Simulation summary

Formula  Symmetry  Case  Method  Remark  Result  lab value
SnMn$_{3}$  #194  FM ordering  LAK  -  mean density of states in a window of roughly ±0.2 eV centred on E$_{F}$ 0.731 states/eV per atom; spin polarisation near the Fermi level -54.82 %; largest on-site spin moment 3.960 Bohr magnetons  SnMn3 (P63/mmc): ordered moment = 3 μB (for Mn, by neutron diffraction)
V$_{2}$NiS$_{4}$  #12  -  revPBE  -  mean density of states in a window of roughly ±0.2 eV centred on E$_{F}$ 0.838 states/eV per atom  -
CrTi$_{2}$N$_{3}$  #164  +4.5% shear deformation between [1$\bar{1}$00] and [0001]  DFT (PBEsol)  -  mean density of states in a window of roughly ±0.2 eV centred on E$_{F}$ 0.476 states/eV per atom; spin polarisation near the Fermi level 12.91 %; largest on-site spin moment 2.043 Bohr magnetons; E$_{strain}$ 11.80 meV atom⁻¹; shearing stress 9.110 GPa  -
δ-NbN  -  -  DFT (PBE)  -  mean density of states in a window of roughly ±0.2 eV centred on E$_{F}$ 0.464 states/eV per atom; mean Fermi velocity ⟨v$_{F}$⟩ 8.360 10⁵ m/s  -
NiCo$_{2}$Fe  #25  -  DFT (PBEsol)  -  mean density of states in a window of roughly ±0.2 eV centred on E$_{F}$ 0.880 states/eV per atom; mean Fermi velocity ⟨v$_{F}$⟩ 3.002 10⁵ m/s; spin polarisation near the Fermi level -63.36 %; largest on-site spin moment 2.617 Bohr magnetons  -
NbTaO$_{4}$  #65  -  DFT (PBEsol)  -  mean density of states in a window of roughly ±0.2 eV centred on E$_{F}$ 0.483 states/eV per atom  -
IrW$_{5}$  #65  under 7.5 GPa pressure  r2SCAN meta-GGA  -  mean density of states in a window of roughly ±0.2 eV centred on E$_{F}$ 0.769 states/eV per atom  -
Ru3Pb2Se2  R-3m  -  r2SCAN+rVV10  -  mean density of states in a window of roughly ±0.2 eV centred on E$_{F}$ 0.522 states/eV per atom; spin polarisation near the Fermi level -39.21 %; largest on-site spin moment 0.641 Bohr magnetons  -
FeO  Fm-3m  +1.6% biaxial strain in the (111) plane  r2SCAN meta-GGA  -  mean density of states in a window of roughly ±0.2 eV centred on E$_{F}$ 0.620 states/eV per atom; mean Fermi velocity ⟨v$_{F}$⟩ 3.094 10⁵ m/s; spin polarisation near the Fermi level -99.86 %; largest on-site spin moment 3.680 Bohr magnetons; E$_{strain}$ 3.406 meV atom⁻¹; mean biaxial stress (tension positive) 3.581 GPa  FeO (Fm-3m): ordered moment = 4.03 μB (for Fe, for the composition Fe₀.₉₉O, at 8 K, by neutron diffraction, on a powder)
TaTiSi$_{4}$  #22  under 12 GPa pressure  RPBE  -  mean density of states in a window of roughly ±0.2 eV centred on E$_{F}$ 0.245 states/eV per atom  -
SnIn$_{3}$Ag$_{3}$Sb  #25  under uniaxial strain of -2.4% in the [010] direction  r2SCAN meta-GGA  -  mean density of states in a window of roughly ±0.2 eV centred on E$_{F}$ 0.348 states/eV per atom  -
Ti$_{2}$WHfC$_{4}$  #12  -  DFT (PBE)  -  mean density of states in a window of roughly ±0.2 eV centred on E$_{F}$ 0.303 states/eV per atom  -
AuSbSe$_{2}$  #156  -  DFT (PBEsol)  doubtful  mean density of states in a window of roughly ±0.2 eV centred on E$_{F}$ 0.021 states/eV per atom  -
B2 ScAl  Pm-3m  -2.4% biaxial strain in the (001) plane  DFT-LDA  -  mean density of states in a window of roughly ±0.2 eV centred on E$_{F}$ 0.403 states/eV per atom; mean Fermi velocity ⟨v$_{F}$⟩ 4.184 10⁵ m/s; E$_{strain}$ 3.982 meV atom⁻¹; mean biaxial stress (tension positive) -1.209 GPa  -
CsLiCoF4  P4/mmm  -  r2SCAN meta-GGA  not the ground state  mean density of states in a window of roughly ±0.2 eV centred on E$_{F}$ 0.642 states/eV per atom; spin polarisation near the Fermi level -100 %; largest on-site spin moment 2.580 Bohr magnetons  -
TaSbS$_{5}$  #107  -  DFT (PBE)  -  mean density of states in a window of roughly ±0.2 eV centred on E$_{F}$ 0.453 states/eV per atom  -
Sc$_{3}$Hf  #187  -  DFT-LDA  -  mean density of states in a window of roughly ±0.2 eV centred on E$_{F}$ 1.717 states/eV per atom; mean Fermi velocity ⟨v$_{F}$⟩ 2.167 10⁵ m/s; Hill shear modulus 39.84 GPa; polycrystalline Young's modulus (Hill) 101.5 GPa; C$_{11}$ 134.9 GPa; C$_{12}$ 51.61 GPa  -
CrSe$_{2}$  #164  -1.5% biaxial strain parallel to (0001)  rev-vdW-DF2  -  mean density of states in a window of roughly ±0.2 eV centred on E$_{F}$ 0.584 states/eV per atom; mean Fermi velocity ⟨v$_{F}$⟩ 3.573 10⁵ m/s; spin polarisation near the Fermi level 73.94 %; largest on-site spin moment 2.442 Bohr magnetons; E$_{strain}$ 3.525 meV atom⁻¹; mean biaxial stress (tension positive) -1.785 GPa  -
VHfSiN  R3m  on the lattice of TiHfSiN  DFT (PBEsol)  -  mean density of states in a window of roughly ±0.2 eV centred on E$_{F}$ 0.832 states/eV per atom; mean Fermi velocity ⟨v$_{F}$⟩ 3.145 10⁵ m/s  -
Heusler Ga$_{2}$RhLi  -  -  DFT (PBE)  -  mean density of states in a window of roughly ±0.2 eV centred on E$_{F}$ 0.412 states/eV per atom; mean Fermi velocity ⟨v$_{F}$⟩ 7.815 10⁵ m/s; isotropically averaged Drude plasma energy 7.213 eV; directionally averaged resistivity–mean free path product 8.055 10⁻¹⁶ Ω m²  -
Zn4Bi2S  P4/mmm  -  DFT (PBEsol)  -  mean density of states in a window of roughly ±0.2 eV centred on E$_{F}$ 0.382 states/eV per atom  -
rock-salt ZrN  Fm-3m  -  r2SCAN meta-GGA  -  mean density of states in a window of roughly ±0.2 eV centred on E$_{F}$ 0.322 states/eV per atom; mean Fermi velocity ⟨v$_{F}$⟩ 10.51 10⁵ m/s; Hill shear modulus 156.6 GPa; polycrystalline Young's modulus (Hill) 392.4 GPa; C$_{11}$ 558.4 GPa; C$_{12}$ 117.5 GPa  shear modulus = 159 GPa (NaCl type), Young's modulus = 510 GPa (fcc), C11 = 471 GPa (rock salt), C12 = 88 GPa (rock salt)
9R Li  -  under uniaxial strain of +1% in the [0001] direction  r2SCAN meta-GGA  -  mean density of states in a window of roughly ±0.2 eV centred on E$_{F}$ 0.460 states/eV per atom; mean Fermi velocity ⟨v$_{F}$⟩ 8.390 10⁵ m/s; E$_{strain}$ -0.178 meV atom⁻¹; uniaxial stress (tension positive) 0.022 GPa  -
HfTiGeSi3  C2  -  DFT-LDA  -  mean density of states in a window of roughly ±0.2 eV centred on E$_{F}$ 0.349 states/eV per atom  -
Ge$_{4}$As$_{2}$BrI  #8  -  DFT (PBE)  doubtful  mean density of states in a window of roughly ±0.2 eV centred on E$_{F}$ 0.037 states/eV per atom  -
SnWS$_{4}$  #156  -  optB88-vdW  -  mean density of states in a window of roughly ±0.2 eV centred on E$_{F}$ 0.258 states/eV per atom  -
hexagonal ScVSe₂Te₂  No. 187  -  DFT-LDA  -  mean density of states in a window of roughly ±0.2 eV centred on E$_{F}$ 0.696 states/eV per atom; spin polarisation near the Fermi level -20.97 %; largest on-site spin moment 0.584 Bohr magnetons  -
gamma′-Ni3Al  Pm-3m  -  DFT (PBE)  -  mean density of states in a window of roughly ±0.2 eV centred on E$_{F}$ 0.876 states/eV per atom; mean Fermi velocity ⟨v$_{F}$⟩ 2.403 10⁵ m/s; spin polarisation near the Fermi level -38.71 %; largest on-site spin moment 0.247 Bohr magnetons  ordered moment = 0.075 μB (cubic Cu3Au type (L1_2), for Ni, magnetisation)
Ge$_{2}$SbGaTe$_{5}$  #156  (0001) plane strained biaxially by +1.5%, remaining dimensions unchanged  DFT-LDA  -  mean density of states in a window of roughly ±0.2 eV centred on E$_{F}$ 0.249 states/eV per atom; E$_{strain}$ 4.244 meV atom⁻¹; mean biaxial stress (tension positive) 1.630 GPa  -
CuCoSi$_{2}$  #26  +1.5% biaxial strain parallel to (001)  DFT (PBEsol)  -  mean density of states in a window of roughly ±0.2 eV centred on E$_{F}$ 0.319 states/eV per atom; mean biaxial stress (tension positive) 3.196 GPa  -
Li2NbSe2  P-4m2  +1.6% biaxial strain in the (001) plane  rSCAN  -  mean density of states in a window of roughly ±0.2 eV centred on E$_{F}$ 0.739 states/eV per atom; E$_{strain}$ 2.252 meV atom⁻¹; mean biaxial stress (tension positive) 0.989 GPa  -
B2 AlRu  -  -  r2SCAN meta-GGA  -  mean density of states in a window of roughly ±0.2 eV centred on E$_{F}$ 0.760 states/eV per atom; mean Fermi velocity ⟨v$_{F}$⟩ 5.824 10⁵ m/s; Hill shear modulus 118.6 GPa; polycrystalline Young's modulus (Hill) 302.4 GPa; C$_{11}$ 351.8 GPa; C$_{12}$ 160.1 GPa  shear modulus = 106 GPa (polycrystal, experimental column of Table 8), Young's modulus = 267 GPa (B2)